Calculated properties

Calculations on SrMnCl6 (space group R3) with r2SCAN+U yield a net magnetic moment of 0.4 μB/atom.

Calculations on CoPdH2 (space group R-3m) with r²SCAN yield a net magnetic moment of 0.0 μB/atom.

With r2SCAN+U, we obtain for LiFeVO4 (space group Cmcm) a net magnetic moment of 0.0 μB/atom.

Calculations on Li2Cu2HfS4 (space group I-42m) with PBE yield a net magnetic moment of 0.0 μB/atom.

Calculations on CoF4 (space group R-3) with r2SCAN+U yield a net magnetic moment of 0.6 μB/atom.

With r²SCAN, we obtain for Cs2PtAs4 (space group P42/mmc) a net magnetic moment of 0.0 μB/atom.

Calculations on BaIrN (space group P63/mmc) with r2SCAN+rVV10 yield a net magnetic moment of 0.0 μB/atom.

Calculations on FeNi4 (space group P63/mmc) with r²SCAN yield a net magnetic moment of 1.1 μB/atom. Experiment gives Fe0.2Ni0.8 (alloy, Fm-3m) a saturation moment per atom of 1.03 μB (magnetisation).

Calculations on LiFe(CO3)2 (space group R-3) with r²SCAN yield a net magnetic moment of 0.0 μB/atom.

With r²SCAN, we obtain for LaPtSb (space group P63/mmc) a net magnetic moment of 0.0 μB/atom.

With PBEsol, we obtain for K2CN2 (space group C2/m) a net magnetic moment of 0.0 μB/atom.

With HSEsol, we obtain for CdBePN3 (space group Cc) a net magnetic moment of 0.0 μB/atom.